First-principles data

With PET-MAD-S 1.6 (machine-learned potential), we obtain for ordered Sn₀.₂Si₀.₈C (P3m1) a formation energy from the elements of -0.01 eV/atom.
Calculations on KLiTa2O6 (C2) (+2% biaxial strain in the (010) plane, other dimensions held) with PBE0@PBE yield a calculated lowest direct band-gap energy E_dir of 6.919 eV.
Calculations on half-Heusler ScAuSn (+1.5% uniaxial strain along [001]) with r²SCAN yield a calculated bandgap energy of 0.19 eV.
With r²SCAN, we obtain for Ga2Al3PSb4 (R3m) (+2% biaxial strain in the (0001) plane, other dimensions held) a calculated lowest direct band-gap energy E_dir of 0.250 eV.
Calculations on an isolated sheet of SnZnS₂ with r²SCAN (remark: doubtful) yield an electron affinity of 4.23 eV.
With PBE+D3(BJ), we obtain for CdMgZn2Se4 (P-42m) (+1.6% biaxial strain in the (110) plane) an electron effective mass m* of 0.10 m₀.
Calculations on LaCrGe3 (P63/mmc) (spins alternating (0001) planes) with PBE yield a net magnetic moment μ of 0.00 μB per atom. When LaCrGe3 (hexagonal, P63/mmc) is measured, the saturation moment per atom is 0.24 μB (magnetization).
With LDA, we obtain for ordered VW₀.₅Mo₀.₅S₄ (P6̄m2) (remark: doubtful: it includes the strain energy of another functional's geometry) a formation energy from the elements of -1.06 eV/atom.
With LDA (VWN), we obtain for LuIn2Si (P4/mmm) (remark: doubtful) a near-Fermi-level density of states (DOS, window half-width ≈ 0.2 eV) of 0.376 states/eV per atom.
With PET-MAD-S 1.6 (machine-learned potential), we obtain for Cd₇S₂Se₅ (Immm) (Immm order with 29% unlike pairs) a formation energy from the elements of -0.68 eV/atom.
With MACE-MPA-0 (machine-learned potential), we obtain for MnFePd3Co3 (P2/m) a formation energy from the elements of 0.00 eV/atom.
With r²SCAN, we obtain for Ag12Sn3Sb (Pmm2) a maximum first-shell bond length around tin of 3.061 Å.
With PET-OMat-S (machine-learned potential), we obtain for Fe₂NiCu (Cm) an average volume per atom of 11.5 Å³/atom.
Calculations on NbTi2Si6 (C222) with PBE yield a maximum first-shell bond length around silicon of 3.306 Å.
With PBEsol, we obtain for ordered W₀.₅Mo₀.₅Se₃ (Amm2) a near-Fermi-level density of states (DOS, window half-width ≈ 0.2 eV) of 0.550 states/eV per atom.
Calculations on Fe₃Sn (Pm3̄m) with CHGNet 0.3.0 (machine-learned potential) yield a bulk modulus B of 107 GPa.
Calculations on SrMg₂As₂ (P3̄m1) with LDA yield a calculated lowest direct band-gap energy E_dir of 1.618 eV.
With PBE, we obtain for TiCrSn (Pnma) a formation energy from the elements of 0.00 eV/atom.
Calculations on KLaTi2O6 (I-42m) (+2% uniaxial strain along [001]) with PBEsol yield an energy difference ΔE with respect to the unstrained lattice of 3.425 meV per atom and a σ_uniaxial (tensile > 0) of 4.739 GPa.
Calculations on an isolated sheet of GaSe (gallium selenide) with PBE yield an electron affinity of 3.98 eV.
Calculations on YGaAl₆O₁₂ (P1) with r²SCAN yield a calculated lowest direct band-gap energy E_dir of 4.980 eV.
With HSE06@PBE, we obtain for ordered Mg₀.₅Zn₀.₅H₂O₂ (P2/m) (-2.4% biaxial strain in the (100) plane) a calculated lowest direct band-gap energy E_dir of 5.369 eV.
Calculations on alpha-sodium iridate with PBEsol yield an average volume per atom of 11.3 Å³/atom.
Calculations on ordered Ag₃OCl₀.₅Br₀.₅ (P4/mmm) with SevenNet-0 (machine-learned potential) yield a formation energy from the elements of -0.23 eV/atom.
With PBEsol, we obtain for ordered AlP₀.₂₅As₀.₅Sb₀.₂₅ (R3m) (remark: doubtful) a mean clamped-ion dielectric constant of 10.00 and a long-wavelength refractive index n∞ averaged over polarisation directions of 3.163.
With PBEsol, we obtain for hcp iridium (P6₃/mmc) a near-Fermi-level density of states (DOS, window half-width ≈ 0.2 eV) of 1.154 states/eV per atom and an average Fermi velocity of 5.381 10⁵ m/s.
Calculations on MnNiP (P6̄2m) with PBEsol yield a near-Fermi-level density of states (DOS, window half-width ≈ 0.2 eV) of 0.612 states/eV per atom, a DOS spin polarization near EF of -64.49 % and a maximum local spin moment of 2.263 μB.
With MACE-MPA-0 (machine-learned potential), we obtain for Ti₄CN₃ (Cmmm) (-0.8% uniaxial strain along [001]) an energy difference ΔE with respect to the unstrained lattice of 0.913 meV per atom and a σ_uniaxial (tensile > 0) of -3.786 GPa.
With PBEsol, we obtain for W₄PtSi₇ (Amm2) (at 4 GPa) a near-Fermi-level density of states (DOS, window half-width ≈ 0.4 eV) of 0.422 states/eV per atom.
With PBEsol, we obtain for CoAl (cobalt aluminide) (R3̄m) a crystal density of 5.962 g/cm³, a mean NN distance of 2.468 Å, a unit-cell parameter a of 2.680 Å, a lattice constant c of 11.54 Å and a shortest interatomic distance involving Co of 2.468 Å. Experimentally, CoAl (B2, Pm-3m) has a density of 6.14 g/cm³ (from lattice parameters).
With CHGNet 0.3.0 (machine-learned potential), we obtain for pyrite-type tin dioxide (Pa3̄) an average volume per atom of 11.5 Å³/atom. In experiments on SnO2 (P42/mnm), the volume is 11.97 Å³/atom (diffraction).
Calculations on ordered Ba₀.₅Sr₀.₅RuO₃ (P4/mmm) with PBEsol yield a unit-cell parameter a of 3.954 Å, a lattice constant c of 7.898 Å, a crystal density of 7.034 g/cm³, a mean NN distance of 2.130 Å, a min. Sr–1NN distance of 2.740 Å and a maximum first-shell bond length around strontium of 2.796 Å.